Computed values

We ran HSE06@PBE on a free-standing 2D crystal of monoclinic BiSbTe3 (P2/m) (2 ML) and found that its electron affinity (EA) is 4.17 eV.
We ran revPBE on the (110) facet of cubic Li-Ag-Ga compound LiAg2Ga (Fm-3m) (d_slab = 9.0 Å) (remark: doubtful) and found that its DOS near E_F (about ±0.2 eV) is 0.271 states/eV per atom.
In the lab, Ca2SnO4 (Pbam) shows a volume of 13.02 Å³/atom (diffraction). We ran PBE+D3 on orthorhombic calcium tin oxide (Ca2SnO4) (Pbam) and found that its V/N is 13.4 Å^3/atom.
When the (010) facet of γ-AlH3 (d_slab = 11.0 Å) is calculated with DFT (PBE) (remark: doubtful: it includes the strain energy of another functional's geometry), the surface formation energy is 0.46 J/m^2.
We ran DFT (PBE) on tetragonal BaO2 and found that its calculated E_g^dir is 2.338 eV.
When a (10-10) film of AlAs (about 14 Å thick, with N for the outermost As) is calculated with DFT (PBE), the calculated energy band gap is 1.03 eV.
We ran DFT (PBEsol) on a substitutional Ta impurity at the W site (TaW) in tetragonal tungsten molybdenum oxide (WMoO6) (P4mm) (1 in every 4 substituted) (remark: doubtful) and found that its net spin magnetization integrated over the cell is 0.324 Bohr magnetons and its largest local spin magnetic moment μ_spin is 0.022 Bohr magnetons.
When the (110) facet of cubic Li-Mg-Cd compound Li2MgCd (Fm-3m) (d_slab = 11.8 Å) is calculated with DFT (PBE), the vacuum work function is 3.67 eV.
When orthorhombic Al2GaBNP3 (Amm2) is calculated with MACE-MPA-0 (machine-learned potential), the longitudinal sound velocity v_l (polycrystalline) is 6.563 km/s, the speed of sound (shear waves, polycrystal) is 3.599 km/s and the Debye characteristic temperature from elastic data is 476.3 K.
When Pr2Co2I (P63/mmc) is calculated with PET-OMat-S (machine-learned potential), the V/N is 25.0 Å^3/atom.
We ran r2SCAN meta-GGA on the (110) facet of orthorhombic Pt2Pd4GeSi2 (Amm2) (d_slab = 6.9 Å) and found that its calculated energy band gap is 0.00 eV.
When a substitutional Hf impurity at the Zr site (HfZr) in D019 ZrNi3 (x_Hf = 16.7%) is calculated with DFT (PBEsol), the DOS near E_F (about ±0.4 eV) is 0.346 states/eV per atom.